| formula | symmetry | case | expt. | method | result |
|---|---|---|---|---|---|
| gallium vanadate | Cmcm | temperature: 300 | - | HSE06 hybrid DFT | lattice thermal conductivity along c at 300 K by the Boltzmann equation in HSE06 8.82 W/(m K) |
| MoGeAs | Cm | temperature: 300 | - | HSE06 hybrid DFT | lattice thermal conductivity along c at 300 K by the Boltzmann equation in HSE06 20.00 W/(m K); rise in the lattice thermal conductivity in HSE06 at 300 K with one isotope of each element 11.2 % |
| Cd2Hg2GeS6 | Cc | temperature: 300 | - | HSE06 hybrid DFT | lattice thermal conductivity along c at 300 K by the Boltzmann equation in HSE06 1.02 W/(m K) |
| calcite-type magnesium carbonate | - | temperature: 300, grain: 20 | thermal conductivity 5.83 W/(m K) (magnesite) | HSE06 hybrid DFT | lattice thermal conductivity along c at 300 K by the Boltzmann equation in HSE06 14.94 W/(m K) |
| layered lithium cobalt oxide | R-3m | temperature: 300 | thermal conductivity 4 W/(m K) (polycrystal, 280 K, steady-state) | HSE06 hybrid DFT | lattice thermal conductivity along c at 300 K by the Boltzmann equation in HSE06 7.58 W/(m K) |
| chromium dinitride | P63/mmc | temperature: 300 | - | HSE06 hybrid DFT | lattice thermal conductivity along c at 300 K by the Boltzmann equation in HSE06 241.57 W/(m K) |
| Hf2V2O9 | Cmce | temperature: 300 | - | HSE06 hybrid DFT | lattice thermal conductivity along c at 300 K by the Boltzmann equation in HSE06 3.37 W/(m K) |
| Al2(CN2)3 | R-3c | temperature: 300 | - | HSE06 hybrid DFT | lattice thermal conductivity along c at 300 K by the Boltzmann equation in HSE06 17.12 W/(m K) |
| TaCu2LiS4 | P-42m | temperature: 300 | - | HSE06 hybrid DFT | lattice thermal conductivity along c at 300 K by the Boltzmann equation in HSE06 1.93 W/(m K) |
| Sr2Sb2O5 | P21/m | temperature: 300 | - | HSE06 hybrid DFT | lattice thermal conductivity along c at 300 K by the Boltzmann equation in HSE06 1.23 W/(m K) |
| IrPS | Pmn21 | temperature: 300 | - | HSE06 hybrid DFT | lattice thermal conductivity along c at 300 K by the Boltzmann equation in HSE06 69.54 W/(m K) |
| Rh2Co4O9 | P-3c1 | temperature: 300 | - | HSE06 hybrid DFT | lattice thermal conductivity along c at 300 K by the Boltzmann equation in HSE06 60.65 W/(m K) |
| IrAuAg2S4 | Pbam | temperature: 300 | - | HSE06 hybrid DFT | lattice thermal conductivity along c at 300 K by the Boltzmann equation in HSE06 17.13 W/(m K) |
| boron oxide | Pbcn | temperature: 300, grain: 1000 | B2O3 (amorphous): thermal conductivity 0.58 W/(m K) (300 K) | HSE06 hybrid DFT | lattice thermal conductivity along c at 300 K by the Boltzmann equation in HSE06 93.80 W/(m K) |
| Zn4SeS3 | P-43m | temperature: 300 | - | HSE06 hybrid DFT | lattice thermal conductivity along c at 300 K by the Boltzmann equation in HSE06 20.21 W/(m K) |
| Ru4TiZrGe2 | P4/mmm | temperature: 300 | - | HSE06 hybrid DFT | lattice thermal conductivity along c at 300 K by the Boltzmann equation in HSE06 21.55 W/(m K) |
| SiB2O5 | P21 | temperature: 300 | - | HSE06 hybrid DFT | lattice thermal conductivity along c at 300 K by the Boltzmann equation in HSE06 28.88 W/(m K) |
| ScTlTe2 | R-3m | temperature: 300 | - | HSE06 hybrid DFT | lattice thermal conductivity along c at 300 K by the Boltzmann equation in HSE06 0.70 W/(m K) |
| ZnGa4P4S | R3m | temperature: 300 | - | HSE06 hybrid DFT | lattice thermal conductivity along c at 300 K by the Boltzmann equation in HSE06 31.70 W/(m K) |
| NaCuO2 | Cmcm | temperature: 300 | - | HSE06 hybrid DFT | lattice thermal conductivity along c at 300 K by the Boltzmann equation in HSE06 4.81 W/(m K) |
| SnHfO4 | Cmmm | temperature: 300 | - | HSE06 hybrid DFT | lattice thermal conductivity along c at 300 K by the Boltzmann equation in HSE06 47.93 W/(m K) |
| CaPtO3 | Cmcm | temperature: 300 | - | HSE06 hybrid DFT | lattice thermal conductivity along c at 300 K by the Boltzmann equation in HSE06 22.04 W/(m K) |
| Ca2Pt3O8 | R-3m | temperature: 300 | - | HSE06 hybrid DFT | lattice thermal conductivity along c at 300 K by the Boltzmann equation in HSE06 16.40 W/(m K) |
| CuHoO3 | Pnma | temperature: 300 | - | HSE06 hybrid DFT | lattice thermal conductivity along c at 300 K by the Boltzmann equation in HSE06 6.81 W/(m K) |